Benchmark for C6H5CuN4O2S (P21/c)

Volume. Experiment gives 11.62 Å³/atom (296 K, diffraction). Calculations give 10.72 Å³/atom with r2SCAN+rVV10.